RbK5F6 (C2/m) was studied in PBEsol, where its arithmetic mean of the Voigt and Reuss shear moduli equals 17.29 GPa, its VRH Young's modulus equals 44.00 GPa, its max. Γ phonon freq. (computed cell) equals 255.7 cm^-1, its mixing energy relative to KF and RbF in the Fm-3m structure equals 3.656 meV atom⁻¹, its VRH Poisson's ratio equals 0.272 and its longitudinal wave velocity of the polycrystalline aggregate equals 4.411 km/s.
Within PBE, orthorhombic In3AsSb2(100) surface (No. 44) (6.9 Å thick) is found to have a mean NN distance of 2.744 Å, a height difference between the highest and lowest nuclei in the film of 5.214 Å and a closest atom–atom distance of 2.654 Å.
Within PBE+D3(BJ), the Ga_Sb defect (site 2 of 2) in trigonal Au3Sb4Sn2 (No. 164) (Ga doping level: 25%) is found to have a N(E) within ~0.4 eV of EF of 0.380 states/eV per atom.
The (100) surface of Ti3CN2 (C2/m) (4.5 Å film) was studied in PBEsol, where its N(E) within ~0.2 eV of EF equals 0.442 states/eV per atom.
Within PBEsol, the neutral Hf_Pb defect (site 1 of 2) in rhombohedral Pb2HfZrO6 (No. 160) (30-atom supercell, referenced to the pure elements) (remark: doubtful) is found to have a defect formation enthalpy ΔHf of 0.56 eV.
tetragonal SrZnNF (No. 129) was studied in PBEsol, where its theoretical bandgap equals 1.37 eV.
The Cu_Ni defect in tetragonal YNi2Si2 (No. 139) (Cu doping level: 10%) was studied in PBE, where its unit-cell edge length a equals 3.974 Å, its length of lattice vector c equals 9.580 Å, its mean dopant-site bond length (CN = 4) equals 2.364 Å and its per-atom volume change ΔV/V0 equals 0.492 %.
orthorhombic HfTi2Ni3Sn3 (No. 44) was studied in PBE, where its volumetric mass density equals 8.229 g/cm³, its mean NN distance equals 2.570 Å, its unit-cell edge length a equals 4.249 Å, its length of lattice vector b equals 12.74 Å, its length of lattice vector c equals 6.014 Å and its mean separation ⟨d⟩ between titanium and its 4 closest neighbors equals 2.591 Å.
The (101) surface of L10 PdPt (P4/mmm) (11.2 Å film) was studied in LDA, where its theoretical bandgap equals 0.00 eV.
monoclinic BiSbSe2Te (No. 12) was studied in PBE+D3(BJ) (remark: doubtful: the gap is so narrow that the bands may be inverted), where its CBM effective mass equals 0.11 m_0.
Within PBE, Mg3ZnS4 (P-43m) is found to have a static k value of 7.3.
Within SevenNet-l3i5 (machine-learned potential), ilmenite zinc metastannate is found to have a mean atomic volume of 11.9 Å³ per atom.
orthorhombic Mo2Re(001) surface (No. 69) (6.6 Å thick) was studied in PBE, where its surface energy per unit area equals 2.98 J m-2.
orthorhombic strontium iodide(100) surface (No. 62) (6.3 Å thick) was studied in MACE-MPA-0 (machine-learned potential), where its surface energy per unit area equals 0.05 J m-2.
The (001) surface of MoCoSi (Pnma) (10.4 Å film) was studied in revPBE (remark: doubtful: it includes the strain energy of another functional's geometry), where its surface energy per unit area equals 2.69 J m-2.
orthorhombic BaSnGe2 (No. 63) was studied in PET-OMAD-S (machine-learned potential), where its vt (polycrystal) equals 1.727 km/s and its θD from the mean sound velocity equals 191.7 K.
orthorhombic SnHfS3 (No. 62) was studied in PBEsol, where its mean atomic volume equals 22.9 Å³ per atom. Experimentally, it has a volume of 23.42 Å³/atom (diffraction).
The Se_Cl defect in orthorhombic thallium chloride (No. 63) (1 of 12 replaced) was studied in PBEsol, where its substitution energy equals 2.44 eV.
Within PBE, tetragonal AgHgLi6 (No. 123) is found to have a volumetric mass density of 4.243 g/cm³, a mean NN distance of 2.807 Å, a mean separation ⟨d⟩ between mercury and its 8 closest neighbors of 2.823 Å and a mean separation ⟨d⟩ between silver and its 8 closest neighbors of 2.802 Å.
orthorhombic Ni2GeSi(010) surface (No. 26) (5.7 Å thick) was studied in PET-OMat-S (machine-learned potential), where its surface energy per unit area equals 1.79 J m-2.
Within PBEsol, triclinic Be4La2YScO10 (No. 1) (remark: doubtful) is found to have a CBM effective mass of 2.50 m_0.
Within PET-OMat-S+D3(BJ) (machine-learned potential), a neutral S vacancy (site 1 of 2) in NbS2Cl2 (C2/m) (30-atom cell, from the pure elements) is found to have a defect formation enthalpy ΔHf of 1.18 eV.
Within PBE, zinc-blende gallium phosphide is found to have an arithmetic mean of the Voigt and Reuss shear moduli of 51.06 GPa, a VRH Young's modulus of 125.4 GPa, a second-order elastic constant C11 of 125.2 GPa, a second-order elastic constant C12 of 52.56 GPa, a second-order elastic constant C44 of 64.14 GPa and a max. Γ phonon freq. (computed cell) of 348.8 cm^-1. In the lab, it shows a shear modulus of 56.5 GPa, a Young's modulus of 140 GPa, a C11 of 141.2 GPa (cubic ZnS structure), a C12 of 63.98 GPa (single crystal, 300 K) and a C44 of 70.3 GPa (298 K).
Fe substituting for Cr in a sheet of GeCrTe3 (1 in 6) was studied in HSE06, where its total spin moment per cell equals 16 μ_B and its largest local spin magnetic moment μ_spin equals 3.336 μ_B.